DFT results

crystal  symmetry  case  expt.  functional  remark  calculated smallest direct gap [eV]
CsSrBr3  Pnma  -  -  HSE06@PBE  -  5.869
(11-20)-oriented ZrSiC2 surface  P3m1  slab thickness = 6.6 Å  -  HSE06  doubtful: the cells may differ in a second way, such as a distortion that only some of them made, so their differences needn't come from the stated change  1.256
(001)-oriented rock-salt BaSe surface  -  slab thickness = 6.6 Å  bulk BaSe (NaCl structure, Fm-3m): smallest direct gap = 3.66 eV (2 K, at X)  HSE06@PBE  -  2.970
(11-20)-oriented Sc2InAlN4 surface  P3m1  slab thickness = 6.9 Å  -  HSEsol  -  2.550
2H-WSSe  -  -  WSSe (alloy, P63/mmc): optical gap = 1.77 eV (1 layer, micro-photoluminescence peak)  LDA  -  1.694
(11-20)-oriented Cd3S2Se surface  P3m1  slab thickness = 4.3 Å  -  GGA-PBEsol  -  2.189
(010)-oriented AgBi2S3Br surface  P2_1/m  slab thickness = 6.0 Å  -  HSE06@PBE  -  1.937
CsCNO  Pnma  -  -  PBE+D4  -  4.632